{"formula": "cubic Co2 Fe1 Sc1", "sg": "No. 225", "case": "(110) face, slab: large", "xc": "RPBE", "adsorption energy of H by RPBE [eV]": -0.62, "adsorption energy of S by RPBE [eV]": -2.66, "adsorption energy of H less that of S by RPBE [eV]": 2.04}
{"formula": "Hg5TeSe4", "sg": "P3m1", "xc": "PBEsol", "shear modulus [GPa]": 13, "Young's modulus [GPa]": 37}
{"formula": "orthorhombic Mo1 Ni2 Rh1", "sg": "No. 25", "case": "O in an interstitial position", "xc": "r2SCAN", "binding energy of one added O atom [eV]": 0.65, "volume that one added O atom takes up [Å³]": 8.3, "change of the cell's net moment with one O atom added [μB]": 0.91}
{"formula": "monoclinic Ag1 Ca2 Zn3", "sg": "No. 8", "xc": "r2SCAN+rVV10", "formation energy [eV/atom]": -0.29}
{"formula": "FeAlSi", "sg": "I4mm", "xc": "r2SCAN", "root-mean-square Fermi velocity [10⁵ m/s]": 4.93, "plasma frequency along a [eV]": 3.74, "plasma frequency along b [eV]": 3.74, "plasma frequency along c [eV]": 1.47}
{"formula": "orthorhombic lutetium molybdate", "case": "Zn in an interstitial position", "xc": "r2SCAN", "binding energy of one added Zn atom [eV]": -1.84, "voltage for one added Zn atom [V]": -0.92, "volume that one added Zn atom takes up [Å³]": -24.4, "change of the cell's net moment with one Zn atom added [μB]": 0.00}
{"formula": "Hf4SiN3", "sg": "P63/mmc", "xc": "the RPA on formation and cohesion (on r2SCAN's orbitals)", "formation energy by the RPA [eV per atom]": -1.43, "cohesive energy by the RPA [eV per atom]": 6.95}
{"formula": "orthorhombic In5 Sb3 Sn1 Te1", "sg": "No. 20", "xc": "r2SCAN+rVV10", "formation energy [eV/atom]": -0.20}
{"formula": "monoclinic O3 Rb2 Zn2", "sg": "No. 12", "xc": "r2SCAN", "density [g/cm³]": 5.05, "energy above competing phases [meV/atom]": 12, "cohesive energy [eV/atom]": 3.33}
{"formula": "hexagonal Ga1 Nb1 Ti1", "sg": "No. 194", "case": "(21-30) face", "xc": "r2SCAN", "surface energy [J/m2]": 2.35}
{"formula": "hexagonal As2 Gd1 Ni2 Zr1", "sg": "No. 194", "xc": "r2SCAN", "density [g/cm³]": 8.30, "energy above competing phases [meV/atom]": -38, "cohesive energy [eV/atom]": 5.24, "states at Fermi level [per eV per atom]": 0.43}
{"formula": "PtGeS", "sg": "Pca21", "xc": "DD-r2SCANH with spin-orbit coupling", "computed band gap [eV]": 1.35}
{"formula": "NaGaP", "sg": "C2/m", "xc": "r2SCAN+rVV10", "mean surface energy of the equilibrium shape [J/m²]": 0.40, "share of the equilibrium shape on its main form of face [%]": 48, "flatness of the equilibrium shape": 2.021, "elongation of the equilibrium shape": 1.14, "sphericity of the equilibrium shape": 0.79, "formation energy of a 5 nm particle [eV per atom]": -0.354}
{"formula": "triclinic Al15 As1 Mg24 N32", "sg": "No. 1", "case": "NM calculation", "xc": "r2SCANh", "computed band gap [eV]": 2.73}
{"formula": "trigonal Ba1 Mg2 Sb2", "sg": "No. 164", "lab value": "volume 31.92 Å³/atom (diffraction)", "xc": "HSE06", "volume [Å³/atom]": 32.4}
{"formula": "triclinic Ag16 B8 Bi1 Ga7 S32", "sg": "No. 1", "case": "NM calculation", "xc": "r2SCANh", "volume [Å³/atom]": 19.0}
{"formula": "orthorhombic Al7 Hf1 O48 Ta16", "sg": "No. 69", "xc": "r2SCANh", "formation energy [eV/atom]": -3.09}
{"formula": "monoclinic Al3 Ga1 N4", "sg": "No. 8", "lab value": "Al0.75Ga0.25N (alloy, wurtzite, P63mc): band gap 5.25 eV (film, 300 K, deep-UV photoluminescence)", "xc": "TASK", "computed band gap [eV]": 4.94}
{"formula": "tetragonal Ag1 In3 Sb2 Te2", "sg": "No. 115", "xc": "r2SCAN", "density [g/cm³]": 5.69, "energy above competing phases [meV/atom]": 7, "cohesive energy [eV/atom]": 2.77}
{"formula": "rhombohedral IGZO", "sg": "No. 160", "lab value": "ZnInGaO4 (R-3m): band gap 3.27 eV (powder, optical gap)", "xc": "HSE06", "computed band gap [eV]": 3.01}
{"formula": "triclinic Mo1 O28 Ta8 Zn7", "sg": "No. 1", "xc": "HSE06", "computed band gap [eV]": 1.45}
{"formula": "zinc-blende GeSi", "xc": "the study of doping limits (r2SCAN+rVV10, against HSE06's band edges)", "n-type doping limit below the conduction-band bottom [eV]": -0.65, "p-type doping limit above the valence-band top [eV]": -1.50}
{"formula": "orthorhombic Cu1 Fe1 O6 Pb2 Sr2", "sg": "No. 26", "xc": "r2SCAN+U", "largest atomic moment [μB]": 3.86, "magnetisation [T]": 0.00, "lead of parallel spins over the best other order [meV per magnetic atom]": -216}
{"formula": "FeVO4", "sg": "Cmcm", "lab value": "volume 11.86 Å³/atom (diffraction)", "xc": "r2SCAN+U", "volume [Å³/atom]": 11.9}
{"formula": "tetragonal Ge1 Li2 Te4 Zn1", "sg": "No. 82", "xc": "r2SCAN", "density [g/cm³]": 4.59, "energy above competing phases [meV/atom]": -3, "cohesive energy [eV/atom]": 2.82}
{"formula": "rhombohedral Al4 As4 Cd1 S1", "sg": "No. 160", "xc": "HSE06", "complexity factor of the holes in HSE06": 1.2, "hole mass in HSE06, in the lightest direction [mₑ]": 0.40, "hole mass in HSE06, in the heaviest direction [mₑ]": 12.12, "least vertical distance from the holes' band to the next, near its edge, in HSE06 [eV]": 0.11, "assured complexity factor of the holes in HSE06": 1.2, "assured density-of-states mass of the holes in HSE06 [mₑ]": 0.68}
{"formula": "tetragonal zinc tin antimonide", "sg": "No. 122", "case": "(110) face", "xc": "r2SCAN", "surface energy [J/m2]": 0.54}
{"formula": "rhombohedral Ba2 Hf7 O16", "sg": "No. 148", "xc": "DD-r2SCANH with spin-orbit coupling", "computed band gap [eV]": 6.58}
{"formula": "monoclinic distrontium diborate", "sg": "No. 14", "lab value": "volume 13.56 Å³/atom (diffraction)", "xc": "r2SCAN", "volume [Å³/atom]": 13.7}
{"formula": "tetragonal lithium calcium germanate", "sg": "No. 121", "case": "(110) face", "xc": "HSE06, as a correction to r2SCAN+rVV10", "ionisation energy by HSE06 [eV]": 5.91, "electron affinity by HSE06 [eV]": -0.26}
{"formula": "monoclinic As2 Mo1 O7", "sg": "No. 14", "xc": "r2SCAN+D4", "remark": "without LO-TO splitting", "highest zone-center phonon [cm-1]": 1027}
{"formula": "cubic niobium(II) oxide", "sg": "No. 221", "case": "NM calculation", "lab value": "NbO (Pm-3m): volume 12.44 Å³/atom (diffraction)", "xc": "r2SCAN", "volume [Å³/atom]": 12.5}